DFT results

Formula; Space group; System; Method; Remark; Result; expt.
Sn3Ge3Si2; Pm; P substituting for Sn (next to 2 Ge, 1 Si and 1 Sn), 1 in 12; DFT-r2SCAN; -; energy of substitution 0.12 eV; -
Cu₅Si; P6̄2m, #189; -; vdW-DF3-opt2; doubtful: it includes the strain energy of another functional's geometry; formation energy -0.05 eV atom⁻¹; -
Ti₃Nb₂C₅; C2/m, #12; (100) facet, 13.3 Å thick; DFT-PBEsol; -; γ_surf 3.99 J m-2; -
GaPdLa₂; P4/mmm, #123; -; PET-OMat-S (machine-learned potential); -; "shear modulus (VRH average) 19.92 GPa; isotropic Young's modulus in the Voigt–Reuss–Hill (VRH) scheme 53.59 GPa; second-order elastic constant C11 87.82 GPa; second-order elastic constant C12 48.75 GPa; second-order elastic constant C13 42.86 GPa; second-order elastic constant C33 77.18 GPa"; -
ZnMgSe₂; Pmn2₁, #31; (100) facet, 4.1 Å thick; DFT (LDA); -; electron affinity χ 3.67 eV; -
delafossite CuScO₂; R3̄m, #166; -; DFT-HSE06; -; "calculated widest DOS gap near the Fermi level EF 3.627 eV; calculated energy gap between occupied and unoccupied states 3.627 eV"; optical gap = 3.88 eV (3-layer polytype, powder, UV-vis absorption spectra)
Bi2Sb2STe5; P2/m; sheet, 2 layers; GW (G0W0 from r2SCAN); -; calculated E_gap 0.85 eV; -
PtCoO2; R-3m; Ag substituting for Pt, 14.3% Ag; r2SCAN+rVV10; -; density of states within about 0.4 eV of the Fermi energy 0.144 states/eV per atom; -
Ag₂Pt₇; P3̄1m, #162; (0001) facet, 6.9 Å thick; PET-MAD-S 1.6 (machine-learned potential); -; γ_surf 1.44 J m-2; -
Pt₂ZrHfLa₂; Ibam, #72; -; DFT-r2SCAN; -; density of states within about 0.4 eV of the Fermi energy 0.809 states/eV per atom; -
SnCu₂Pd₆Sr₄Sb₇; P1, #1; closely spaced dopants; PET-OMat-S (machine-learned potential); doubtful: the cells may differ in a second way, such as a distortion that only some of them made, so their differences needn't come from the stated change; E_int of the pair (< 0 for attraction) -0.070 eV; -
MgAg2Cu; I-4m2; (100) surface, 9.8 Å film; DFT-HSE06; -; density of states within about 0.2 eV of the Fermi energy 0.306 states/eV per atom; -
VRh3; Pm-3m; Ag substituting for Rh, 1 in 24; DFT-PBEsol; -; density of states within about 0.4 eV of the Fermi energy 0.786 states/eV per atom; -
TiSc₄Sb₅; I4/mmm, #139; (110) facet, 11.5 Å thick; vdW-DF2; -; work function Φ 4.36 eV; -
Pt₂ScLaGe₂; P3̄m1, #164; (101̄0) facet, 7.6 Å thick; DFT-PBEsol; -; density of states within about 0.2 eV of the Fermi energy 0.700 states/eV per atom; -
Fe3Ni; Fm-3m; -; DFT-PBEsol; -; atomic volume 11.1 Å³ per atom; -
Sn₂Au₃Ca₂; C2/m, #12; neutral Ca vacancy defect (next to 7 Au, 1 Ca and 6 Sn), vs. pure elements, 42 atoms/cell; DFT-PBEsol; doubtful; formation energy E_f 2.59 eV; -
ScNaGe₂O₆ pyroxene; -; (001) facet, 10.7 Å thick; DFT-HSE06; -; calculated E_gap 3.41 eV; -
GeBi2Te4; R-3m; Ti substituting for Bi, 1 in 8; DFT (LDA); -; "calculated widest DOS gap near the Fermi level EF 0.736 eV; calculated energy gap between occupied and unoccupied states 0.000 eV"; undoped GeBi2Te4 (R-3m): band gap = 0.23 eV
LiTcF6; Fm-3m; -; r2SCAN-L; -; density of states within about 0.4 eV of the Fermi energy 0.997 states/eV per atom; -
NbZr₃S₈; R3̄m, #166; -; r2SCAN+rVV10; -; atomic volume 22.3 Å³ per atom; -
TiNa₄O₄; P1̄, #2; neutral O vacancy defect (site 4 of 4), vs. pure elements, 36 atoms/cell; MACE-MPA-0+D3(BJ) (machine-learned potential); -; formation energy E_f 6.20 eV; -
FeNi₃; P4/nmm, #129; (100) facet, 3.7 Å thick; r2SCAN+rVV10; -; "density of states within about 0.2 eV of the Fermi energy 0.832 states/eV per atom; near-EF spin polarization -64.96 %; largest local spin magnetic moment μ_spin 3.073 μ_B"; -
NiGe₄; P4/nbm, #125; (101) facet, 7.6 Å thick; DFT-HSE06; -; work function Φ 4.41 eV; -
HfSc₂Mg; R3̄m, #166; neutral Mg vacancy defect, periodic cell with 36 atoms; DFT-r2SCAN; -; density of states within about 0.4 eV of the Fermi energy 1.206 states/eV per atom; -
HgB₂SnO₆; R3̄, #148; -; DFT-r2SCAN; -; "cell length a 4.909 Å; lattice parameter c 15.96 Å; density 6.534 g/cm^3; average nearest-neighbor distance 1.548 Å; B–neighbour distance averaged over the 3 closest atoms 1.378 Å"; -
CdV₂Br₆; C2/m, #12; -; rVV10; not the ground state; lowest zone-center optical phonon frequency (negative if imaginary) 38.08 cm^-1; -
Fr₃As; P6₃/mmc, #194; neutral As vacancy defect, periodic cell with 24 atoms; DFT-HSE06; -; density of states within about 0.4 eV of the Fermi energy 0.344 states/eV per atom; -
SnAu₄Y; P4/mmm, #123; -; DFT-r2SCAN; -; atomic volume 20.5 Å³ per atom; -
Sn₇Ge₉; P1, #1; neutral Ge antisite on the Sn site (site 4 of 7), supercell of 32 atoms, under tin-rich conditions; r2SCAN+rVV10; doubtful: it includes the strain energy of another functional's geometry; formation energy E_f -0.13 eV; -
ZnMnF₄; P2₁/c, #14; (010) facet, 7.2 Å thick; DFT-r2SCAN; not the ground state; γ_surf 0.64 J m-2; -
NbZr₂Si₂; P4/mbm, #127; -; DFT-PBEsol; -; "second-order elastic constant C33 241.1 GPa; second-order elastic constant C44 129.4 GPa; highest phonon frequency at q = 0 for the cell used in the calculation 441.3 cm^-1; ν_VRH 0.222; longitudinal sound speed in the polycrystalline material 6.995 km/s; S-wave velocity of the polycrystalline material 4.184 km/s"; -